Simulation summary

UBC in Cmcm
functional: r²SCAN
theoretical band gap: 0.00 eV

Sc4Te5S in C2/m
functional: r2SCAN+rVV10
theoretical band gap: 0.00 eV

GdTa3O9 in C2/m
functional: r²SCAN
theoretical band gap: 3.00 eV

Ca10V6O25 in P-6
functional: r²SCAN
theoretical band gap: 2.68 eV

Cs2MnV2O6Cl2 in Cmm2
functional: r2SCAN+U
theoretical band gap: 2.26 eV

Na2CrH2F8 in C2/m
functional: r2SCAN+U
theoretical band gap: 1.39 eV

Ir3Ge7 in Im-3m
functional: r²SCAN
theoretical band gap: 0.00 eV
lab value: band gap 0 eV (a metal, no gap)

SrAlO(BO3) in Pccn
functional: r²SCAN
theoretical band gap: 4.96 eV

BaMg2Al2N4 in Cm
functional: r²SCAN
theoretical band gap: 2.65 eV

Ba(OH)2·H2O in Pmc21
functional: r2SCAN+rVV10
theoretical band gap: 4.91 eV

TiCu2P in I41/amd
functional: r²SCAN
theoretical band gap: 0.00 eV

Ag4CdSi2S7 in Cc
functional: r²SCAN
theoretical band gap: 1.71 eV

hexagonal LiCdBO3
functional: r²SCAN
theoretical band gap: 2.74 eV

wurtz-stannite Li2CdGeS4
functional: r²SCAN
theoretical band gap: 2.83 eV
lab value: band gap 3.15 eV

Nb2BN in Cmcm
functional: r²SCAN
theoretical band gap: 0.00 eV

Hg2ZnTe3 in Cc
functional: r2SCAN+rVV10
theoretical band gap: 0.21 eV

KCu4S3 in P4/mmm
functional: r²SCAN
theoretical band gap: 0.00 eV
lab value: band gap 0 eV (metallic, no gap)

Ca5Te4Se in Immm
functional: r2SCAN+rVV10
theoretical band gap: 1.87 eV

ScOI in C2/m
functional: r2SCAN+rVV10
theoretical band gap: 2.31 eV

Ba2NiTe4O10Cl2 in P-1
functional: r2SCAN+U
theoretical band gap: 3.59 eV

Ba2Lu2O5 in Ima2
functional: r²SCAN
theoretical band gap: 2.61 eV

Sr3MgIr2O9 in P-3m1
functional: r²SCAN
theoretical band gap: 0.00 eV

Sc2ZrN3 in Immm
functional: r²SCAN
theoretical band gap: 0.00 eV

EuHg2 in P6/mmm
functional: r²SCAN
theoretical band gap: 0.00 eV

K2Ti4O9 in C2/m
functional: r²SCAN
theoretical band gap: 3.57 eV
lab value: band gap 3.54 eV (optical absorption edge)

Sc3TaO7 in Cmcm
functional: r²SCAN
theoretical band gap: 3.65 eV

ZnFeGaO4 in Imma
functional: r2SCAN+U
theoretical band gap: 2.05 eV

RbCd(CO3)F in P-6m2
functional: r²SCAN
theoretical band gap: 2.43 eV
lab value: optical gap 5.05 eV (powder, diffuse reflectance)

AgSn2As3 in Cc
functional: r2SCAN+rVV10
theoretical band gap: 0.00 eV

SbP2O6F in C2/c
functional: r2SCAN+rVV10
theoretical band gap: 4.67 eV

Li3Ba2TaN4 in C2/c
functional: r²SCAN
theoretical band gap: 2.83 eV

ZnCrP2O7 in P-1
functional: r2SCAN+U
theoretical band gap: 2.46 eV